{"formula": "ZrTe (zirconium telluride)", "sg": "P-6m2", "case": "+2.4% [0001] uniaxial strain", "xc": "GGA-PBEsol", "volume [Å³/atom]": 23.4, "measured": "unstrained ZrTe (P-6m2): volume = 23.68 Å³/atom (diffraction)"}
{"formula": "strontiofluorite (SrF2)", "xc": "GGA-PBE", "volume [Å³/atom]": 16.8, "measured": "volume = 16.26 Å³/atom (diffraction)"}
{"formula": "CaC2 (calcium carbide)", "sg": "I4/mmm", "case": "under 5 GPa", "xc": "GGA-PBEsol", "volume [Å³/atom]": 14.4, "measured": "CaC2 (P-1) at ambient pressure: volume = 16.32 Å³/atom (diffraction)"}
{"formula": "cubic TiH2", "case": "biaxially strained by -1.5% in the (001) plane", "xc": "r²SCAN", "volume [Å³/atom]": 7.2, "measured": "unstrained TiH2 (Fm-3m): volume = 7.42 Å³/atom (diffraction)"}
{"formula": "tetragonal CsO2", "sg": "I4/mmm", "case": "+1% biaxial strain in the (110) plane", "xc": "CHGNet 0.3.0 (machine-learned potential)", "volume [Å³/atom]": 25.8, "measured": "unstrained CsO2 (I4/mmm): volume = 24.55 Å³/atom (diffraction)"}
{"formula": "zinc-blende ZnS", "xc": "GGA-PBEsol", "volume [Å³/atom]": 19.2, "measured": "volume = 19.84 Å³/atom (diffraction)"}
{"formula": "intermetallic LuLi", "sg": "Pm-3m", "xc": "r²SCAN", "volume [Å³/atom]": 23.8}
{"formula": "ScB2C2", "sg": "P4/mbm", "xc": "PET-OMAD-S (machine-learned potential)", "volume [Å³/atom]": 8.9}
{"formula": "Nb2MoCN2", "sg": "P3m1", "xc": "PET-MAD-S 1.6 (machine-learned potential)", "volume [Å³/atom]": 10.8}
{"formula": "intermetallic TaMo2", "sg": "P-3m1", "xc": "EAM (force field)", "volume [Å³/atom]": 16.3}
{"formula": "HfZrN2", "sg": "P-6m2", "xc": "PET-MAD-S 1.6 (machine-learned potential)", "volume [Å³/atom]": 11.8}
{"formula": "AuCu3-type YIn3", "sg": "Pm-3m", "xc": "DFT-LDA", "volume [Å³/atom]": 22.9, "measured": "volume = 24.33 Å³/atom (diffraction)"}